DFT results

We ran HSE12 on rhombohedral MnSc$_{3}$Mg$_{2}$S$_{8}$ [R$\bar{3}$m, #166] and found that its maximum spin magnetic moment on a single atom is 4.127 μB.
When HfTa2W8 [C2/m] (+1.5% uniaxial strain along [001]) is calculated with r²SCAN+rVV10+SOC, the density of states within about 0.4 eV of the Fermi energy is 0.496 states/eV per atom.
We ran SevenNet-0 (machine-learned potential) on TiAg6Al5 [Cmmm] (+0.5% biaxial strain in the (001) plane) and found that its total energy per atom referenced to zero strain is 0.188 meV/atom and its direction-averaged in-plane stress σ$_{ip}$ (positive for tension) is 0.346 GPa.
When tetragonal Li$_{2}$RbAgTe$_{2}$ [P4mm, #99] is calculated with GGA-PBEsol, the cell volume per atom is 28.0 Å³ per atom.
We ran GGA-PBEsol on rhombohedral Ni$_{3}$CoMgO$_{8}$ [R$\bar{3}$m, #166] (remark: without LO-TO splitting) and found that its highest-frequency Γ mode without LO–TO splitting is 620 cm^-1.
When rhombohedral ZnAs$_{2}$Te [R3m, #160] is calculated with PET-OMAD-S+D3(BJ) (machine-learned potential), the bulk modulus B$_{0}$ is 59 GPa.
Experimentally, unstrained CuAlS2 (I-42d) has a volume of 18.57 Å³/atom (diffraction). We ran HSE on chalcopyrite CuAlS2 [I-42d] (+1% biaxial strain in the (001) plane) and found that its cell volume per atom is 18.7 Å³ per atom.
When Zn3GeS4 [Pmm2] is calculated with GGA-PBEsol (remark: without LO-TO splitting), the highest-frequency Γ mode without LO–TO splitting is 318 cm^-1.
When monoclinic Ag$_{3}$Au$_{8}$ [C2/m, #12] is calculated with vdW-DF-cx, the heat of formation is -0.04 eV/atom.
When tetragonal In$_{5}$Co$_{4}$Mn [P4/mmm, #123] is calculated with optPBE-vdW, the total magnetic moment per atom is 0.25 μB per atom.
Experimentally, In (I4/mmm) has a volume of 26.02 Å³/atom (diffraction). When cubic In [Pa$\bar{3}$, #205] is calculated with DFT-LDA, the cell volume per atom is 25.1 Å³ per atom.
When tetragonal ScZn$_{2}$LiO$_{4}$ [I$\bar{4}$2m, #121] (keeping the LiZn$_{2}$GaO$_{4}$ lattice) is calculated with GGA-PBEsol, the elastic stiffness constant C$_{33}$ is 146.9 GPa, the elastic stiffness constant C$_{44}$ is 49.27 GPa, the Poisson's ratio (Voigt–Reuss–Hill average) is 0.402, the v$_{L}$ (polycrystal) is 6.155 km/s, the v$_{t}$ (polycrystal) is 2.496 km/s and the Debye temperature from elastic constants is 374.8 K.
We ran r²SCANh on rhombohedral H$_{6}$VO$_{3}$F$_{3}$ [R3m, #160] (under 3 GPa pressure) and found that its maximum spin magnetic moment on a single atom is 1.867 μB.
When palmierite-type V$_{2}$Sr$_{3}$O$_{8}$ is calculated with GGA-PBEsol, the elastic stiffness constant C$_{33}$ is 215.5 GPa, the elastic stiffness constant C$_{44}$ is 32.12 GPa, the Poisson's ratio (Voigt–Reuss–Hill average) is 0.320, the v$_{L}$ (polycrystal) is 5.529 km/s, the v$_{t}$ (polycrystal) is 2.842 km/s and the Debye temperature from elastic constants is 394.4 K.
When tetragonal Pt$_{3}$RuZr$_{2}$Si$_{4}$ [P$\bar{4}$m2, #115] (under 15 GPa pressure) is calculated with GGA-PBEsol, the cell volume per atom is 14.8 Å³ per atom.
We ran HSE on trigonal Mn$_{5}$S$_{6}$ [P$\bar{3}$1c, #163] (remark: not the ground state) and found that its maximum spin magnetic moment on a single atom is 4.451 μB.
When rhombohedral AgCd$_{2}$RhMg$_{4}$ [R$\bar{3}$m, #166] is calculated with GGA-PBEsol, the heat of formation is -0.23 eV/atom.
When orthorhombic PtNi$_{3}$Nb$_{6}$ [Amm2, #38] (under 8 GPa pressure) is calculated with SG4, the cell volume per atom is 14.5 Å³ per atom.
We ran r²SCAN on MnPdN2 [I-42d] (on the lattice of MnNiN2) and found that its mean NN distance is 1.785 angstrom and its average distance from the Pd site to its 4 nearest neighbors is 1.999 angstrom.
In the lab, Mn2U (Fd-3m) shows a band gap of 0 eV (MgCu2 type, metallic, no gap). We ran optPBE-vdW on cubic Mn$_{2}$U [Fd$\bar{3}$m, #227] (remark: doubtful) and found that its calculated bandgap is 0.00 eV.
When hexagonal Cu$_{2}$Ni$_{5}$Ru [P$\bar{6}$m2, #187] (under 2.5 GPa pressure) is calculated with GGA-PBEsol, the cell volume per atom is 11.0 Å³ per atom.
We ran HSE on rhombohedral RbNCO [R3m, #160] (keeping the KNCO lattice) (remark: without LO-TO splitting) and found that its highest-frequency Γ mode without LO–TO splitting is 2291 cm^-1.
When HfPt2Se5Te [P3m1] is calculated with HSE, the calculated bandgap is 0.00 eV.
We ran SevenNet-l3i5 (machine-learned potential) on trigonal Al$_{4}$Cu$_{5}$Ni [P3m1, #156] and found that its heat of formation is -0.03 eV/atom.
We ran GGA-PBEsol on La4Pd3Rh [Cm] (Cc order) and found that its cell volume per atom is 24.0 Å³ per atom.
When trigonal ordered WPbS$_{2.5}$Se$_{1.5}$ [P3m1, #156] is calculated with rev-vdW-DF2, the cell volume per atom is 21.9 Å³ per atom.
When tetragonal CuPt$_{4}$Ni$_{4}$ [I4/mmm, #139] is calculated with rMS-RPBEl, the calculated bandgap is 0.00 eV.
When triclinic C$_{6}$H$_{17}$AsN$_{2}$O$_{5}$ [P$\bar{1}$, #2] is calculated with ωB97X, the calculated bandgap is 10.36 eV.
When cubic NbKO$_{3}$ (under 16 GPa pressure) is calculated with HSE, the electron effective mass is 0.39 m₀.
When orthorhombic Al$_{2}$Ga$_{3}$ScN$_{6}$ [C222, #21] is calculated with r²SCAN, the electron effective mass is 0.30 m₀.
We ran BEEF-vdW on Cr4Al2SiC [P-6m2] (at 6 GPa) and found that its total magnetic moment per atom is 0.04 μB per atom.
When tetragonal Sn$_{4}$AuNi [P4/mmm, #123] is calculated with r²SCAN, the heat of formation is -0.06 eV/atom.